Computed values

orthorhombic Ba2GaHg3 (No. 25) by hybrid DFT (HSE06) -> cell volume per atom 32 Å3/atom
tetragonal PdSb3Zr2 (No. 115) by DFT (PBEsol) -> cell volume per atom 22 Å3/atom
monoclinic Ca3O8P2 (No. 12) by PET-OMat-S+D3(BJ) (machine-learned potential) -> cell volume per atom 11 Å3/atom [measured: Ca3O8P2 (R-3m): volume 11.42 Å³/atom (diffraction)]
tetragonal AgAsNa2Te4 (No. 82) by MACE-MPA-0 (machine-learned potential) -> cell volume per atom 33 Å3/atom
trigonal Na4S3Se (No. 156) by PET-OMat-S (machine-learned potential) -> cell volume per atom 23 Å3/atom
tetragonal CdHgS2 (No. 122), (100) in-plane biaxial strain of +1.5% by r²SCAN-L -> cell volume per atom 26 Å3/atom
tetragonal GeO4Ti (No. 119), (110) in-plane biaxial strain of -2.4% by DFT (r2SCAN) -> cell volume per atom 11 Å3/atom
hexagonal BiHf2N (No. 194) by AM05 -> cell volume per atom 17 Å3/atom
rhombohedral elemental fluorine (No. 166), 4.5 GPa by PBEsol+D3 -> cell volume per atom 11 Å3/atom
hexagonal dimanganese nitride (No. 194) by DFT (LDA) -> cell volume per atom 8 Å3/atom
Sc4As3S (Cmmm), +2% biaxial strain in the (001) plane by DFT (r2SCAN) -> cell volume per atom 20 Å3/atom
rhombohedral Hf3Mo2N6W (No. 155) by DFT (r2SCAN) -> cell volume per atom 13 Å3/atom
tetragonal CoPt8 (No. 139), (001) in-plane biaxial strain of +0.75% by SevenNet-0 (machine-learned potential) -> cell volume per atom 15 Å3/atom
trigonal C4HfSiTi2 (No. 156), (0001) in-plane biaxial strain of +1.6% by DFT (PBEsol) -> cell volume per atom 13 Å3/atom
Ba2GaVO6 (Fm-3m) by DFT (LDA) -> cell volume per atom 12 Å3/atom
monoclinic vanadium diarsenide (No. 12) by DFT (r2SCAN) -> cell volume per atom 16 Å3/atom
monoclinic MgSSe5Sr5 (No. 8) by DFT (r2SCAN) -> cell volume per atom 29 Å3/atom
ScCu2Al3 (P6/mmm) by HSE03 -> cell volume per atom 16 Å3/atom
rhombohedral CInTa2 (No. 160) by hybrid DFT (HSE06) -> cell volume per atom 15 Å3/atom
tetragonal Hf3N4Ta (No. 123) by DFT (PBEsol) -> cell volume per atom 11 Å3/atom
tetragonal CdCuHf (No. 129) by optPBE-vdW -> cell volume per atom 19 Å3/atom
orthorhombic AlAs2In3P2 (No. 38) by hybrid DFT (HSE06) -> cell volume per atom 26 Å3/atom
YTi2N3 (I4/mmm), at 3 GPa by SevenNet-0 (machine-learned potential) -> cell volume per atom 11 Å3/atom
Mg2Cd2STe3 (Pmm2) by r²SCAN+D4+SOC -> cell volume per atom 31 Å3/atom
NiAs-type BaO (P63/mmc), +2.4% uniaxial strain along [1-100] by DFT (PBEsol) -> cell volume per atom 20 Å3/atom
CsSr2F5 (I4/mmm) by r²SCAN+rVV10+SOC -> cell volume per atom 19 Å3/atom
tetragonal CaHMgP (No. 129) by hybrid DFT (HSE06) -> cell volume per atom 17 Å3/atom
tetragonal RuTi2 (No. 139) by DFT (r2SCAN) -> cell volume per atom 15 Å3/atom
orthorhombic GaInSc4 (No. 38) by PET-MAD-S 1.6 (machine-learned potential) -> cell volume per atom 22 Å3/atom
cubic TeZr3 (No. 221) by DFT (PBEsol) -> cell volume per atom 21 Å3/atom
rhombohedral AlAsSZn (No. 160), (0001) in-plane biaxial strain of -1.2% by PBEsol+D3(BJ) -> cell volume per atom 20 Å3/atom
cubic CoFePbTa (No. 216) by hybrid DFT (HSE06) -> cell volume per atom 16 Å3/atom